Calculated properties

[r²SCAN] Bi3FeO6 (space group Cmc21): E_form = -1.3 eV per atom
[r²SCAN] H6 K2 Li1 Ru1 (space group P3̄m1): elastic shear modulus = 10 GPa, elastic modulus (E) = 25 GPa
[r²SCAN] Ba2 H2 O3 (space group C2/m): net spin moment = 0.0 μ_B/atom
[r²SCAN] N3 P1 Si1(110) surface (space group Pmn2₁): ionisation energy = 7.1 eV
[r²SCAN] K2 O8 V3 (space group P4bm) (remark: the magnetic order is undecided): net spin moment = 0.1 μ_B/atom
[r²SCAN] O4 Sc1 Y1 (space group Cm): volumetric mass density = 4.67 g/cm^3, formation energy with respect to competing phases = 76 meV per atom, cohesive energy of the solid = 6.40 eV per atom
[r²SCAN] Al1 Ga1 O8 P2 (space group P3₁21): E_form = -2.6 eV per atom
[r2SCAN+rVV10] C₄H₂O₃Cl₂ (space group P1̄): theoretical E_g = 3.7 eV
[r2SCANh] Mo1 N2 Zn1 (space group P6₃mc): theoretical smallest direct gap = 2.04 eV, theoretical band-gap energy (incl. SOC) = 0.54 eV, volumetric mass density = 7.55 g/cm^3, formation energy with respect to competing phases = 6 meV per atom
[r2SCAN+rVV10] alpha-SrCN2 (space group Pnma): volumetric mass density = 3.23 g/cm^3, formation energy with respect to competing phases = -395 meV per atom, cohesive energy of the solid = 5.83 eV per atom
[r2SCAN+U] Cd1 Cu1 F4 (space group P2₁/c): E_form = -2.2 eV per atom
[r2SCAN+rVV10] rock-salt SrSe (space group Fm-3m): theoretical E_g = 2.6 eV; vs measured: band gap 3.81 eV (single crystal, optical spectra)